- Ga3P3N8 in P-1, #2: r2SCAN meta-GGA average volume per atom 11.0 Å3/atom
- Li3AlP2 in Cmce, #64: r2SCAN meta-GGA average volume per atom 16.3 Å3/atom
- KLa3Se4 in R-3m: r²SCAN+rVV10 average volume per atom 29.9 Å3/atom
- Ni2O3 in C2/m: r²SCAN+U average volume per atom 9.9 Å3/atom
- ZnTeO3 in Pnma: r2SCAN meta-GGA average volume per atom 12.2 Å3/atom; vs expt.: ZnTeO3 (Pbca): volume 14.46 Å³/atom (diffraction)
- Na8(NO3)6(O2) in R-3: r²SCAN+rVV10 average volume per atom 13.5 Å3/atom
- MgHf2TiN4 in R-3m, #166: r2SCAN meta-GGA average volume per atom 10.9 Å3/atom
- ZnFeGaO4 in Imma, #74: r²SCAN+U average volume per atom 10.6 Å3/atom
- AuScS2 in R-3m: r2SCAN meta-GGA average volume per atom 22.8 Å3/atom
- CaPo in P63/mmc: r²SCAN+rVV10 average volume per atom 34.5 Å3/atom
- InAlF6 in R-3: r2SCAN meta-GGA average volume per atom 12.5 Å3/atom
- CaCoAl4As2 in R-3m, #166: r2SCAN meta-GGA average volume per atom 18.8 Å3/atom
- double perovskite La2MgHfO6: r2SCAN meta-GGA average volume per atom 13.2 Å3/atom
- KNa3Ta2W2O12 in R-3m, #166: r2SCAN meta-GGA average volume per atom 12.1 Å3/atom
- V2O5 (divanadium pentoxide) in P42/m, #84: r²SCAN+U average volume per atom 11.4 Å3/atom; vs expt.: V2O5 (Pmmn): volume 12.80 Å³/atom (292 K, diffraction)
- Ti2CTe2 in R-3m: optB86b-vdW average volume per atom 19.0 Å3/atom
- CsYMnS3 in Cmcm, #63: r²SCAN+rVV10 average volume per atom 27.2 Å3/atom
- Ho8Bi3O8Te in P4/mmm, #123: r2SCAN meta-GGA average volume per atom 19.5 Å3/atom
- PaMnCSb in P4/nmm, #129: r2SCAN meta-GGA average volume per atom 20.1 Å3/atom
- BiCl3 (bismuth(III) chloride) in R-3c, #167: r2SCAN meta-GGA average volume per atom 29.7 Å3/atom; vs expt.: BiCl3 (Pna21): volume 27.58 Å³/atom (diffraction)
- YSc2P2S in Immm, #71: DFT (PBEsol) average volume per atom 19.1 Å3/atom
- Be2B4C5 in I-4m2, #119: r2SCAN meta-GGA average volume per atom 6.7 Å3/atom
- Ir2As in Fm-3m: r2SCAN meta-GGA average volume per atom 15.7 Å3/atom
- Ca3Y3Bi2Te4 in P-3m1, #164: rev-vdW-DF2 average volume per atom 31.0 Å3/atom
- InAlF4 in Pnma, #62: r2SCAN meta-GGA average volume per atom 13.6 Å3/atom
- IrBO3 in R-3c, #167: HSE06 hybrid DFT average volume per atom 9.1 Å3/atom
- TiPdAu3 in Cm, #8: DFT-LDA average volume per atom 15.5 Å3/atom
- LaLu3Ti4O14 in R32, #155: DFT (PBEsol) average volume per atom 11.8 Å3/atom
- B5CN4 in I-4, #82: r2SCAN meta-GGA average volume per atom 6.1 Å3/atom
- Zn2AsP in P212121, #19: r²SCAN+rVV10 average volume per atom 18.1 Å3/atom
- Hg2As3P in C2, #5: r2SCAN meta-GGA average volume per atom 25.4 Å3/atom
- CsRbCa2H6 in Fm-3m: r2SCAN meta-GGA average volume per atom 18.9 Å3/atom